crystal, symmetry, system, theory, result, experimental value
trigonal ordered Sr0.5Ca0.5CuAs, "P-3m1, trigonal", +0.75% [0001] uniaxial strain, rMS-RPBEl, calculated bandgap energy 0.0 eV, -
Heusler FeCo2Ge, -, +1% biaxial strain parallel to (001), CHGNet 0.3.0 (machine-learned potential), cell volume per atom 12 Å³/atom, -
tetragonal HfPdAu, "I4mm, tetragonal", -, DFT (r2SCAN), bulk modulus K 176 GPa, -
monoclinic Sr2GeO2Se2, "C2/m, monoclinic", -, MACE-MPA-0 (machine-learned potential), lowest zone-centre optic mode frequency (negative when imaginary) -117.8 1/cm, -
cubic Rb2PdH6, "Fm-3m, cubic", -, PET-OMat-S+D3(BJ) (machine-learned potential), cell volume per atom 17 Å³/atom, -
B2 TiPt, -, -, r²SCAN+rVV10, reflectance at 589 nm 36.38 %; refractive index at a wavelength of 589 nm 1.506; optical extinction coefficient at a wavelength of 589 nm 1.786; refractive index at a wavelength of 193 nm 1.614; optical extinction coefficient at a wavelength of 193 nm 1.902, -
zircon-type ScVO4, -, +3% biaxial strain parallel to (001), M06-SX, calculated bandgap energy 4.9 eV, "unstrained ScVO4 (I41/amd): optical gap = 3.49 eV (77 K, lowest band of the luminescence excitation spectrum)"
hexagonal Cr4NiGaC2, "P-6m2, hexagonal", -0.75% [11-20] uniaxial strain, PET-OMat-S (machine-learned potential), energy relative to the unstrained structure 0.514 meV atom⁻¹; uniaxial tensile stress (negative in compression) -2.095 GPa, -
hexagonal LaZnPb, "P6_3mc, hexagonal", -, DFT (PBEsol), mass density 8.873 g/cm^3; mean distance to the closest neighbouring atom 2.955 Å; a 4.762 Å; c-axis lattice parameter 7.842 Å; average nearest-neighbor distance at the 3-coordinate Pb site 2.749 Å, -
cubic HfMnIrSn, "F-43m, cubic", -, MACE-MPA-0 (machine-learned potential), bulk modulus K 148 GPa, -
tetragonal Ta4GaB, "P4/mcc, tetragonal", -, BLYP, mean density of states in a window of roughly ±0.4 eV centred on E_F 0.496 states/eV per atom, -
rhombohedral Pb5SnZnTe7, "R3m, rhombohedral", -, DFT (r2SCAN), a 4.507 Å; c-axis lattice parameter 80.15 Å; mass density 7.467 g/cm^3; mean distance to the closest neighbouring atom 3.062 Å, -
cubic Ba4AsSe3, "Pm-3m, cubic", -, PET-MAD-S 1.6 (machine-learned potential), G_Hill 23.35 GPa; E_Hill 58.39 GPa; C11 83.22 GPa; C12 16.77 GPa; C44 18.39 GPa; Poisson's ratio (Voigt–Reuss–Hill average) 0.250, -
trigonal ordered CdS0.5Se0.5, "P3m1, trigonal", +2.25% [11-20]/[1-100] shear strain, mBJ, calculated bandgap energy 2.0 eV, -
orthorhombic ordered Zn0.5Cd0.5S0.25Se0.5Te0.25, "Amm2, orthorhombic", -, PET-OMat-S (machine-learned potential), cell volume per atom 27 Å³/atom, -
ScBiTe, P4/nmm, -, DFT-LDA, G_Hill 31.32 GPa; E_Hill 81.82 GPa; C11 111.6 GPa; C12 76.77 GPa; C13 33.08 GPa; C33 126.9 GPa, -